Computed values

Compound	Space group	lab value	Method	Cell volume per atom [Å^3/atom]
AlF₃ (aluminum fluoride)	Cmcm	volume 12.36 Å³/atom (diffraction)	r2SCAN	12.2
Pd-Tl compound Pd₃Tl	Pm3̄m	Pd3Tl (I4/mmm): volume 16.11 Å³/atom (diffraction)	r2SCAN	16.6
Ni5Be3	P4/mmm	-	r2SCAN	9.1
orthorhombic Co₂Si	-	volume 10.89 Å³/atom (diffraction)	r2SCAN	10.4
CuNb₄Te₂Se₆	C2/m	-	r2SCAN	22.9
CoNiAs	P-62m	-	r2SCAN	11.9
Ba₈Ca₇La₈Bi₈ZnO₄₈	C2/m	-	HSE06	15.2
Sc₃ReSi₃ (scandium rhenium silicide)	Pnma	-	r2SCAN	17.2
Ta₆O (tantalum oxide)	C2/m	-	r2SCAN	16.3
RuAsTe	P21/c	-	r2SCAN	19.9
Sr₃LaNb₃O₁₂ (strontium lanthanum niobium oxide)	R3	-	HSE06	13.3
Sr12Mn6O23	P-1	-	r2SCAN+U+rVV10	13.1
Sb2AsS2	C2/m	volume 24.04 Å³/atom (diffraction)	r2SCAN+rVV10	24.5
Tb₂Ir₂Ge (terbium iridium germanide)	C2/c	-	r2SCAN	20.1
Ca-Pt-In compound CaPtIn₂	Cmcm	-	r2SCAN	22.7
Tc-Cu-Al compound TcCuAl₂	P4/mmm	-	r2SCAN	13.3